## rutile-type silicon dioxide
SevenNet-0 (machine-learned potential) results
bulk modulus K: 310 GPa
measured: bulk modulus 314 GPa (stishovite, isothermal)

## ordered Hf0.5Zr0.5N (#187), biaxially strained by +3% in the (11-20) plane
DFT-PBEsol results
remark: doubtful
average Fermi velocity: 4.667 10⁵ m/s

## CdMn4S5 (#166), biaxially strained by +0.75% in the (0001) plane
PW91 results
average DOS within approximately ±0.2 eV of the Fermi level: 0.445 states/eV per atom
DOS spin polarization near E_F: -11.76 %
highest spin moment of any atom: 4.239 μB

## ordered Mg0.5Zn0.5O (#166), ε_[1-100] = -2.4%, uniaxial
PET-OMat-S (machine-learned potential) results
volume: 9.8 Å3/atom

## ordered Sc0.6Al0.4N (#166), ε_[0001] = -1%, uniaxial
DFT-PBEsol results
volume: 10.0 Å3/atom

## CoNiO2 (#166)
RPBE results
volume: 9.6 Å3/atom

## BiS2 (C2/m), +0.8% uniaxial strain along [100]
SCAN results
remark: doubtful
hole eff. mass (directional harmonic avg.): 0.317 mₑ

## CuPt-ordered InP0.5As0.5
DFT-HSE06 results
calculated direct gap E_g,dir: 0.866 eV

## ordered Ga1.5Al0.5O3 (#146)
rSCAN results
calculated direct gap E_g,dir: 4.237 eV
measured: Ga1.5Al0.5O3 (alloy, monoclinic beta, C2/m): band gap 5.15 eV (film, XPS energy loss onset)

## GeSn2N4 (#11)
DFT (LDA) results
remark: doubtful
hole eff. mass (directional harmonic avg.): 6.748 mₑ

## ordered Sn0.5Si0.5C (#25)
DFT-PBE results
average DOS within approximately ±0.2 eV of the Fermi level: 0.338 states/eV per atom

## SnGe (I-4m2)
PBEsol+SOC results
formation energy from the elements: 0.11 eV per atom

## AlB7P8 (Imm2)
PBE+D3(BJ) results
calculated direct gap E_g,dir: 0.761 eV

## rutile manganese difluoride
DFT-PBEsol results
volume: 12.9 Å3/atom
measured: volume 13.11 Å³/atom (diffraction)

## LiBaP (#189)
DFT-PBEsol results
minimum optical phonon frequency ω_min at the Γ point (imaginary modes negative): 74.19 1/cm

## Mg3CuZn2O6 (#8)
MACE-MPA-0 (machine-learned potential) results
volume: 12.3 Å3/atom

## Mo3Ru3Ge2Si (#174)
DFT (LDA) results
formation energy from the elements: -0.12 eV per atom

## Ti3MoSi3Ge (#6), biaxially strained by +3% in the (001) plane
DFT-PBE results
lattice parameter a: 5.168 Å
b-axis lattice constant: 3.739 Å
unit-cell parameter c: 6.885 Å
density ρ: 5.324 g/cc
average nearest-neighbor distance ⟨d_NN⟩: 2.535 Å
shortest Mo–neighbor distance in the first coordination shell: 2.587 Å

## zinc-blende ZnS, biaxially strained by -0.5% in the (111) plane
DFT (LDA) results
total energy per atom referenced to zero strain: 0.500 meV atom⁻¹
mean biaxial stress (tension positive): -0.867 GPa

## Ta3Nb3CN5 (#8), biaxially strained by -1.6% in the (001) plane
DFT-PBE results
calculated energy band gap: 0.00 eV

## TaNbCN (#8), Cm ordering, 62% unlike pairs
DFT-PBE results
volume: 11.2 Å3/atom

## Li4TaBiNb2O12 (#146), ε_[0001] = -3%, uniaxial
optB88-vdW results
remark: doubtful
hole eff. mass (directional harmonic avg.): 6.055 mₑ

## Y3Sc4N7 (#12), biaxially strained by -2.4% in the (001) plane
DFT-PBE results
distance from Y to its farthest first-shell neighbor: 2.431 Å
relative change in the (001) interplanar spacing: 1.343 %

## Ba3ZrTi2O9 (#25), at a pressure of 1.5 GPa
DFT-PBE results
electron band mass: 0.70 mₑ